Calculated properties

When Te₂TiO₆ (P2₁/c) is calculated with SevenNet-0 (machine-learned potential), the formation energy is -1.74 eV/atom.
When MnP-type platinum monogermanide (Pnma) is calculated with rev-vdW-DF2 (remark: doubtful: it includes the strain energy of another functional's geometry), the formation energy is -0.44 eV/atom. Experimentally, it has a formation enthalpy of -91 kJ/mol (by direct synthesis calorimetry).
We ran rev-vdW-DF2 on Hf2Sn2S5Se3 (Pm) and found that its formation energy is -0.96 eV/atom.
When Sr₂H₃I (P3̄m1) is calculated with DFT-PBE, the formation energy is -0.89 eV/atom.
We ran DFT-PBEsol on In₂Al₃Sb₅ (Imm2) and found that its formation energy is -0.09 eV/atom.
When Na₂H₈AsPO₁₀ (Pm) is calculated with SevenNet-0+D3(BJ) (machine-learned potential), the formation energy is -1.51 eV/atom.
We ran DFT (LDA) on AlSb (R-3m) (remark: doubtful: it includes the strain energy of another functional's geometry) and found that its formation energy is 0.18 eV/atom. Experimentally, AlSb (cubic, F-43m) has a formation enthalpy of -50.2 kJ/mol (298 K).
When Al₄AsP₃ (P4̄3m) is calculated with r²SCAN+D3(BJ) (remark: doubtful: it includes the strain energy of another functional's geometry), the formation energy is -0.70 eV/atom.
When HfGeZrTiO₈ (Pm) is calculated with vdW-DF-C09 (remark: doubtful: it includes the strain energy of another functional's geometry), the formation energy is -3.10 eV/atom.
We ran MACE-MPA-0 (machine-learned potential) on MgHg₂ (C2/m) (remark: doubtful: it relaxed to a cell whose proportions differ from the given one's by over 8%) and found that its formation energy is -0.13 eV/atom. Experiment gives MgHg2 (I4/mmm) a formation enthalpy of -60.5 kJ/mol (298 K, Knudsen effusion mass spectrometry).
When Cd₃F₂Br₂Cl₂ (Fmmm) is calculated with DFT-PBE, the formation energy is -1.33 eV/atom.
When TiNbCN (P3m1) is calculated with PET-OMAD-S (machine-learned potential), the formation energy is -0.87 eV/atom.
We ran MACE-MPA-0 (machine-learned potential) on Al₄GeO₈ (C2/m) and found that its formation energy is -2.86 eV/atom.
We ran DFT-PBEsol on ZrTi3B8 (P6/mmm) and found that its formation energy is -1.09 eV/atom.
When MgZn₃Cl₈ (P1) is calculated with LAK (remark: doubtful: it includes the strain energy of another functional's geometry), the formation energy is -1.67 eV/atom.
When mercury thioindate thiospinel is calculated with PET-OMAD-S (machine-learned potential), the formation energy is -0.51 eV/atom.
When Ca₂Si₃C (R32) is calculated with DFT-r2SCAN (remark: doubtful: it includes the strain energy of another functional's geometry), the formation energy is -0.14 eV/atom.
When AlInGa₂O₆ (R3) is calculated with DFT-PBEsol, the formation energy is -2.11 eV/atom.
We ran revPBE on Mn₂AlSb (P2₁) (remark: doubtful: it includes the strain energy of another functional's geometry) and found that its formation energy is 0.02 eV/atom.
We ran PBE+D3 on Al₂H₃P₃O₉ (P6₃/m) (remark: doubtful: it includes the strain energy of another functional's geometry) and found that its formation energy is -2.06 eV/atom.
We ran r²SCAN+D3(BJ) on ZnScGaO₄ (Imma) and found that its formation energy is -2.60 eV/atom.
When BGaAlP3 (Imm2) is calculated with PBE+D3 (remark: doubtful: it includes the strain energy of another functional's geometry), the formation energy is -0.30 eV/atom.
We ran DFT (LDA) on CsK3Cl4 (Im-3m) and found that its formation energy is -2.09 eV/atom.
When YSc₂Al₂N₅ (C2/m) is calculated with revTPSS (remark: doubtful: it includes the strain energy of another functional's geometry), the formation energy is -1.52 eV/atom.